Calculated properties

ScAgS2 in P3m1 / r2SCAN / crystallographic density Dx: 4.309 g/cm³ / avg. NN distance rNN: 2.510 Å / unit-cell parameter a: 3.783 Å / length of lattice vector c: 6.744 Å / Ag-site bond length averaged over the 4 nearest neighbours: 2.598 Å
rock-salt rubidium fluoride in #225 / PBEsol / crystallographic density Dx: 3.930 g/cm³ / avg. NN distance rNN: 2.805 Å / unit-cell parameter a: 5.610 Å / Rb-site bond length averaged over the 6 nearest neighbours: 2.805 Å; vs lab value: density = 3.86 g/cm³ (halite type), a = 5.652 Å (fcc, 298 K)
zinc-blende GaAs in F-43m, -2.4% uniaxial strain along [110] / PBEsol / crystallographic density Dx: 5.362 g/cm³ / avg. NN distance rNN: 2.434 Å / shortest As–X distance (X in the first shell): 2.434 Å / maximum distance from As to its first-shell neighbors: 2.450 Å / mean lateral strain ε_lat: 0.517 %; vs lab value: unstrained GaAs (cubic, F-43m): density = 5.35 g/cm³
ZrCu in #129 / PBEsol / crystallographic density Dx: 7.631 g/cm³ / avg. NN distance rNN: 2.682 Å / unit-cell parameter a: 3.256 Å / length of lattice vector c: 6.355 Å / Cu-site bond length averaged over the 14 nearest neighbours: 2.921 Å; vs lab value: ZrCu (amorphous): density = 7.3 g/cm³ (melt-spun metallic glass ribbon)
MoTiC₂ in #164 / PBEsol / crystallographic density Dx: 6.671 g/cm³ / avg. NN distance rNN: 2.188 Å / unit-cell parameter a: 3.007 Å / length of lattice vector c: 5.334 Å / Ti-site bond length averaged over the 6 nearest neighbours: 2.186 Å
rock-salt strontium selenide in #225 / PBEsol / crystallographic density Dx: 4.630 g/cm³ / avg. NN distance rNN: 3.103 Å / unit-cell parameter a: 6.206 Å / Sr-site bond length averaged over the 6 nearest neighbours: 3.103 Å; vs lab value: density = 4.53 g/cm³ (NaCl type, calculated (X-ray) density), a = 6.24 Å (NaCl type)
WVN in R3m / PBEsol / crystallographic density Dx: 12.41 g/cm³ / avg. NN distance rNN: 2.049 Å / unit-cell parameter a: 2.828 Å / length of lattice vector c: 14.42 Å / V-site bond length averaged over the 3 nearest neighbours: 2.017 Å
Ti₂NbCN₂ in #107 / PBEsol / crystallographic density Dx: 6.370 g/cm³ / avg. NN distance rNN: 2.100 Å / unit-cell parameter a: 3.037 Å / length of lattice vector c: 12.93 Å / Nb-site bond length averaged over the 6 nearest neighbours: 2.158 Å
face-centered cubic titanium / PBEsol / crystallographic density Dx: 4.767 g/cm³ / avg. NN distance rNN: 2.868 Å / unit-cell parameter a: 4.055 Å / Ti-site bond length averaged over the 12 nearest neighbours: 2.868 Å; vs lab value: Ti (P63/mmc): density = 4.5 g/cm³ (wire); Ti (fcc, Fm-3m): a = 4.02 Å (film, nanostructure, nanocrystalline, initial growth stage, ion-beam sputtered)
TiZrC₂ in #141 / PBEsol / crystallographic density Dx: 5.949 g/cm³ / avg. NN distance rNN: 2.203 Å / unit-cell parameter a: 4.507 Å / length of lattice vector c: 8.966 Å / Ti-site bond length averaged over the 6 nearest neighbours: 2.231 Å
WC-type niobium nitride in #187 / r2SCAN / crystallographic density Dx: 8.173 g/cm³ / avg. NN distance rNN: 2.231 Å / unit-cell parameter a: 2.953 Å / length of lattice vector c: 2.876 Å / Nb–neighbour distance averaged over the 6 closest atoms: 2.231 Å; vs lab value: a = 2.94, c = 2.79 Å (diffraction); NbN (cubic, Fm-3m): density = 8.47 g/cm³ (298 K)
MoRuCo₂ in #123 / PBEsol / crystallographic density Dx: 10.85 g/cm³ / avg. NN distance rNN: 2.564 Å / unit-cell parameter a: 3.626 Å / length of lattice vector c: 3.668 Å / Mo-site bond length averaged over the 12 nearest neighbours: 2.574 Å
RbAgBr₂ in #123 / PBEsol / crystallographic density Dx: 4.770 g/cm³ / avg. NN distance rNN: 3.120 Å / Rb–neighbour distance averaged over the 6 closest atoms: 3.132 Å / Ag–neighbour distance averaged over the 6 closest atoms: 3.132 Å
CsNaI2 in P4/mmm / PBEsol / crystallographic density Dx: 3.613 g/cm³ / avg. NN distance rNN: 3.608 Å / Na–neighbour distance averaged over the 6 closest atoms: 3.611 Å / Cs–neighbour distance averaged over the 6 closest atoms: 3.611 Å
Ba₂LaSbO₆ in #148 / PBEsol / crystallographic density Dx: 6.595 g/cm³ / avg. NN distance rNN: 2.186 Å / unit-cell parameter a: 6.114 Å / length of lattice vector c: 14.73 Å / Sb-site bond length averaged over the 6 nearest neighbours: 2.008 Å
rock-salt CaTe in Fm-3m, +2% biaxial strain in the (001) plane / PBEsol / crystallographic density Dx: 4.322 g/cm³ / avg. NN distance rNN: 3.128 Å / shortest Te–X distance (X in the first shell): 3.128 Å / maximum distance from Te to its first-shell neighbors: 3.209 Å / out-of-plane strain normal to (001): -0.566 %; vs lab value: unstrained CaTe (B1, Fm-3m): density = 4.33 g/cm³